With vdW-DF-cx, we obtain for CuIn₃K₂Se₆ (space group C2/c, No. 15) an atomic volume of 29.1 Å³ per atom. Measurements on it find a volume of 28.88 Å³/atom (293 K, diffraction).